Simulation summary

Compound, Space group, Case, Functional, Remark, Volume [Å^3/atom], experiment
IrNi5, No. 12, -0.8% uniaxial strain along [001], DFT-PBEsol, -, 11.0, -
BaCa3Mg4P4H4, No. 107, -, PET-OMAD-S (machine-learned potential), -, 18.0, -
HfPt3Si4, No. 6, -, DFT-PBEsol, -, 16.1, -
V2PdAuS4, P312, -0.5% uniaxial strain along [0001], CHGNet 0.3.0 (machine-learned potential), -, 16.5, -
MgZnSn2P4O16, No. 12, +3% biaxial strain in the (001) plane, MACE-MPA-0 (machine-learned potential), -, 12.9, -
Co2Cu3NiAl6, No. 6, +1.5% uniaxial strain along [001], DFT-r2SCAN, -, 12.2, -
Pd5Ag, No. 12, +1% biaxial strain in the (001) plane, PET-OMat-S (machine-learned potential), -, 15.9, -
Bi2Ir2O7 pyrochlore, -, +1.6% uniaxial strain along [111], PET-MAD-S 1.6 (machine-learned potential), -, 12.7, -
WIrCoCu, No. 216, at 2 GPa, DFT-HSE06, -, 13.3, -
PdPtOCl2, No. 15, -, DFT-PBEsol, -, 20.1, -
SrAgAl3Ga3, P4mm, -1% biaxial strain in the (100) plane, DFT-HSE06, -, 20.4, -
ScSb3Se6, R-3m, +1% biaxial strain in the (0001) plane, rev-vdW-DF2, -, 26.8, -
Hf4Ru3Zn, No. 123, at 2 GPa, MACE-MPA-0 (machine-learned potential), -, 17.1, -
CdS, No. 160, -1.5% uniaxial strain along [1-100], PET-OMat-S+D3(BJ) (machine-learned potential), -, 25.1, unstrained CdS (F-43m): volume = 24.81 Å³/atom (diffraction)
Ge2SbTe2Se, No. 6, -, optB88-vdW, -, 30.9, -
MgSn2Sb2, No. 166, -, PET-MAD-S 1.6 (machine-learned potential), -, 28.5, -
SrAuSeF, No. 129, -, DFT-r2SCAN, -, 20.0, -
LaIr2Ga2, I4/mmm, -, SevenNet-l3i5 (machine-learned potential), -, 19.3, -
CTe2, No. 205, -, DFT (LDA), -, 30.6, -
BaLaBS4, No. 12, -, DFT-r2SCAN, -, 24.6, -
MgHf2Pt4Zn, R-3m, -, PET-OMat-S (machine-learned potential), -, 16.9, -
LuInS3, No. 36, -, MACE-MPA-0+D3(BJ) (machine-learned potential), -, 24.6, -
RhCoRu2Ni2, No. 8, at 8 GPa, DFT-HSE06, "doubtful: the cells may be in different spin or electronic states, so their differences needn't come from the stated change", 12.3, -
C5H7N11O6, P-1, at 2 GPa, rVV10, -, 9.0, "C5H7N11O6 (P-1) at ambient pressure: volume = 9.97 Å³/atom (150 K, diffraction)"
Y4Hf3Ti3O18, No. 8, -, DFT-r2SCAN, -, 12.9, -
stannite-type Cu2CdSnSe4, -, -1% uniaxial strain along [100], BEEF-vdW, -, 26.1, unstrained Cu2CdSnSe4 (I-42m): volume = 24.26 Å³/atom (diffraction)
Al6NP4As, P3m1, at 8 GPa, DFT-HSE06, -, 17.7, -
C3H7NO2, No. 2, at 1 GPa, PET-OMAD-S+D3(BJ) (machine-learned potential), -, 8.0, C3H7NO2 (P-1) at ambient pressure: volume = 9.91 Å³/atom (diffraction)
CdAl2O4, P-42m, -, B3PW91, -, 13.2, -
Ba2AuNiSb2, No. 187, -, DFT-PBEsol, -, 28.8, -
CoBiO, No. 166, -, DFT-r2SCAN, -, 16.8, -
Ti3Mo3C4, P3m1, -, DFT-PBEsol, -, 12.0, -